Computed values

With PBE+D3(BJ), we obtain for MgCdBr2I2 (Pmm2) a static dielectric constant κ of 7.1.
With SevenNet-0 (machine-learned potential), we obtain for InH2F (P4/mmm) an average volume per atom of 15.5 Å3/atom.
Calculations on AlScO3 (R32) with HSE06 yield a calculated minimum direct energy gap of 6.503 eV.
Calculations on GaAlSb2 (P3m1) (+2% biaxial strain in the (11-20) plane) with MACE-MPA-0 (machine-learned potential) yield an average volume per atom of 30.6 Å3/atom.
Calculations on WC-type TaC with PET-MAD-S 1.6 (machine-learned potential) yield an average volume per atom of 11.6 Å3/atom. Measurements on TaC (Fm-3m) find a volume of 11.04 Å³/atom (diffraction).
Calculations on Ta3V8W (R3m) with PET-OMat-S (machine-learned potential) yield a formation enthalpy of -0.12 eV per atom.
With PBE, we obtain for B3As2Sb (Cm) a total energy with respect to the Imm2-ordered phase of 12.65 meV atom⁻¹.
Calculations on AgCo (R-3m) (non-spin-polarized) with WC (remark: doubtful) yield a mean density of states in a window of roughly ±0.4 eV centred on EF of 1.926 states/eV per atom.
Calculations on FeCl2 (C2/m) (+3% isotropic strain within the (001) plane) with rev-vdW-DF2 (remark: not the ground state) yield a max. atomic spin moment ms of 3.464 μB, a ΔE vs. the undeformed cell of 8.964 meV atom⁻¹ and a mean biaxial stress (tension positive) of 2.358 GPa. In experiments on unstrained FeCl2 (hexagonal, R-3m), the ordered moment is 4.4 μB (for Fe, neutron diffraction).
With revTPSS, we obtain for NiCo3GeSi3 (R3) (-2% isotropic strain within the (0001) plane) a mean density of states in a window of roughly ±0.2 eV centred on EF of 0.400 states/eV per atom.
With PBEsol, we obtain for ordered W0.6Mo0.4 (Fmmm) (-2% isotropic strain within the (001) plane) a maximum distance from Mo to its first-shell neighbors of 2.736 angstrom and an out-of-plane strain normal to (001) of 1.762 %.
Calculations on rock-salt LaTe with WC yield a formation enthalpy of -1.60 eV per atom. As measured, it has a formation enthalpy of -279.2 kJ/mol (298 K, Knudsen effusion mass spectrometry).